Computed values

Crystal	Space group	Theory	Remark	Magnetization M [μB per atom]	experiment
alpha-Ti₂O₃	-	PBE+D3	-	0.00	-
Sc5Sn3	P63/mcm	hybrid DFT (HSE06)	-	0.00	-
NiSO₄	Cmcm	DFT-LDA	in its own antiferromagnetic order	0.00	-
GdPd₃	Pm3̄m	revPBE	in its own antiferromagnetic order	0.00	saturation moment per atom 1.75 μB (cubic AuCu3 type, 1.8 K, isothermal magnetisation)
NaYbS2	R-3m	revPBE	in its own antiferromagnetic order	0.00	saturation moment per atom 0.4 μB (in a saturating field, in the basal plane, high-field magnetization)
YbAgGe	P6̄2m	rVV10	-	0.00	-
Fe₂Ge₃	P4̄c2	B3LYP	-	0.00	-
C16 Zr2Ni	I4/mcm	LAK	-	0.00	-
NaCeP₂Se₆	P2₁/c	optB86b-vdW	-	0.10	-
Mo₅Ge₃	P6₃/mcm	revPBE	-	0.00	-
LaOs2	P63/mmc	BEEF-vdW	-	0.00	-
Fe₂BP₃O₁₂	P6₃/m	rVV10	in its own antiferromagnetic order	0.00	-
CuF	F4̄3m	OFR2	-	0.04	-
CuFeSe₂	P4̄2m	rev-vdW-DF2	in its own antiferromagnetic order	0.00	-
NiSO₄·H₂O	C2/c	B3LYP	in its own antiferromagnetic order	0.00	-
Rh2Si	Pnma	MS2	-	0.00	-
Mn₃O₄	I4₁/amd	vdW-DF2	in its own antiferromagnetic order	0.00	saturation moment per atom 0.264 μB (body-centred tetragonal)
full-Heusler Ru₂VGe	-	RPBE	-	0.25	-
Gd₄GaSbS₉	Aea2	r²SCAN0	in its own antiferromagnetic order	0.00	-
LaRu₄P₁₂	Im3̄	PBE+D3	-	0.00	-
6H-B phase of Ba₃NiSb₂O₉	-	DFT-LDA	in its own antiferromagnetic order	0.00	-
LiEuPSe₄	Ama2	optB88-vdW	in its own antiferromagnetic order	0.00	-
bcc Cr	-	BEEF-vdW	in its own antiferromagnetic order	0.00	-
cubic CoSe₂	-	revTPSS	-	0.31	-
Th₃Si₂	P4/mbm	hybrid DFT (HSE06)	-	0.00	-
Ba₂GdInSe₅	Cmc2₁	BLYP	in its own antiferromagnetic order	0.00	-
FeAl	Pm-3m	vdW-DF-cx	-	0.34	-
thiospinel CuV₂S₄	-	optB86b-vdW	in its own antiferromagnetic order	0.00	-
C15 LuFe₂	Fd3̄m	LAK	-	1.30	saturation moment per atom 0.95 μB (lower end of the range 2.85-3.00 quoted from two earlier measurements)
CeMoO₄Cl	Pc	rev-vdW-DF2	-	0.00	-
KEuGeS₄	P2₁	BLYP	-	0.86	-
jamesonite (Pb₄FeSb₆S₁₄)	-	r²SCAN0	in its own antiferromagnetic order	0.00	-